Computed values

| Formula | Space group | Case | Functional | Remark | Volume per atom [A^3/atom] | measured |
|---|---|---|---|---|---|---|
| In5B2Sb3As4 | R3m, no. 160 | - | r2SCAN meta-GGA | - | 26.7 | - |
| CdPtSn2O6 | Cmmm, no. 65 | [001] axis strained uniaxially by -1.5% | HSE06 hybrid DFT | - | 12.4 | - |
| TiAg | Pm-3m, no. 221 | - | DFT (PBEsol) | - | 16.9 | TiAg (P4/mmm): volume = 17.17 Å³/atom (diffraction) |
| Fr2AgGaF6 | Fm-3m | - | HSE06 hybrid DFT | - | 18.2 | - |
| Cd4ZnO5 | I4, no. 79 | - | DFT (PBEsol) | - | 12.3 | - |
| MgZnS2 | Pna21 | - | PET-OMat-S (machine-learned potential) | - | 21.7 | - |
| BaSr3H4N4 | Imm2, no. 44 | - | DFT (PBEsol) | - | 15.4 | - |
| HfRuSn | F-43m, no. 216 | - | HISS+SOC | - | 20.7 | - |
| MoNbO4 | P-42_1m, no. 113 | - | CHGNet 0.3.0 (machine-learned potential) | doubtful: it relaxed to a cell whose proportions differ from the given one's by over 8% | 12.5 | - |
| TaVPd2 | P4mm | - | rev-vdW-DF2 | - | 15.3 | - |
| Hf2GeSb3 | P-4m2, no. 115 | - | rev-vdW-DF2 | - | 22.3 | - |
| CuTaGe | I4/mmm, no. 139 | - | r2SCAN+SOC | - | 14.6 | - |
| Ga2TeSSe | Cc, no. 9 | - | DFT (PBEsol) | - | 28.1 | - |
| NbP2 (niobium diphosphide) | C2/m, no. 12 | - | MS0 | - | 16.0 | - |
| ZrRuTe | F-43m, no. 216 | - | PET-MAD-S 1.6 (machine-learned potential) | - | 20.8 | - |
| ZnV2O6 | Amm2 | at 4 GPa | DFT-LDA | - | 13.6 | ZnV2O6 (C2) at ambient pressure: volume = 11.07 Å³/atom (diffraction) |
| GeSi5C5Sn | P3m1, no. 156 | external pressure of 5 GPa | HSE06 hybrid DFT | - | 12.2 | - |
| Ti2Si3C5 | I-4m2 | - | r2SCAN meta-GGA | - | 11.4 | - |
| In2SbBi | I-42d, no. 122 | - | r2SCAN meta-GGA | - | 36.8 | - |
| Mg2ThS4 | Cmmm | - | SevenNet-l3i5 (machine-learned potential) | - | 23.0 | - |
| SnCdSe2 | P-4m2, no. 115 | - | r2SCAN meta-GGA | - | 32.9 | - |
| Y2SbSe | R-3m | - | HSE06 hybrid DFT | - | 26.6 | - |
| SrCu4Ag | R3m | - | DFT (PBEsol) | - | 16.4 | - |
| Cs2PbSe2O8 | R-3m, no. 166 | - | r2SCAN meta-GGA | - | 18.0 | - |
| Ba2MgCaSe4 | P2/m | - | PET-MAD-S 1.6+D3(BJ) (machine-learned potential) | - | 28.9 | - |
| SnSi3S4Te4 | P1, no. 1 | - | r2SCAN+D3(BJ) | - | 30.4 | - |
| TiMnRhSi | F-43m, no. 216 | - | MACE-MPA-0 (machine-learned potential) | - | 12.8 | - |
| Cu2SO | Fmmm, no. 69 | - | DFT (PBEsol) | - | 13.9 | - |
| CaAu2Al | P6_3/mmc, no. 194 | - | r2SCAN+SOC | - | 20.7 | - |
| HfPt2B2 | I4/mmm, no. 139 | - | MACE-MPA-0 (machine-learned potential) | - | 12.4 | - |
| GdCuO2 | P6_3/mmc, no. 194 | -2% biaxial strain parallel to (0001) | DFT (PBEsol) | - | 15.3 | - |
| CdCN2 (cadmium cyanamide) | R-3m, no. 166 | +0.8% biaxial strain parallel to (11-20) | SevenNet-l3i5+D3(BJ) (machine-learned potential) | - | 13.5 | unstrained CdCN2 (R-3m): volume = 13.10 Å³/atom (diffraction) |